Computed values

At the r2SCAN level, chalcopyrite CuAlS2 (temperature: 300) shows a lattice contribution to the c-axis thermal conductivity at 300 K from Boltzmann transport theory at the r2SCAN level of 6.94 W/mK. According to r2SCAN+rVV10, InGeTe3 in R-3 (temperature: 300) has a lattice contribution to the c-axis thermal conductivity at 300 K from Boltzmann transport theory at the r2SCAN level of 0.70 W/mK. When it is measured, the thermal conductivity is 1.083 W/(m K) (polycrystal, 300 K, less the electrons' part, total conductivity less the Wiedemann-Franz electronic part). At the r2SCAN+rVV10 level, Ag2MgGeTe4 in I-4 (temperature: 300) shows a lattice contribution to the c-axis thermal conductivity at 300 K from Boltzmann transport theory at the r2SCAN level of 0.81 W/mK. At the r2SCAN+rVV10 level, Ga4SnSb2Te in I-4 (temperature: 300) shows a lattice contribution to the c-axis thermal conductivity at 300 K from Boltzmann transport theory at the r2SCAN level of 12.53 W/mK. According to r2SCAN, BaCaMgP2 in P3m1 (temperature: 300) has a lattice contribution to the c-axis thermal conductivity at 300 K from Boltzmann transport theory at the r2SCAN level of 2.51 W/mK. According to r2SCAN, Mg2ZnS3 in Cmc21 (temperature: 300) has a lattice contribution to the c-axis thermal conductivity at 300 K from Boltzmann transport theory at the r2SCAN level of 15.87 W/mK. At the r2SCAN level, AgCd2AlSe4 in Pmn21 (temperature: 300) shows a lattice contribution to the c-axis thermal conductivity at 300 K from Boltzmann transport theory at the r2SCAN level of 1.73 W/mK. According to r2SCAN, ZnGa2GeN4 in Pmn21 (temperature: 300, grain: 20) has a lattice contribution to the c-axis thermal conductivity at 300 K from Boltzmann transport theory at the r2SCAN level of 97.76 W/mK.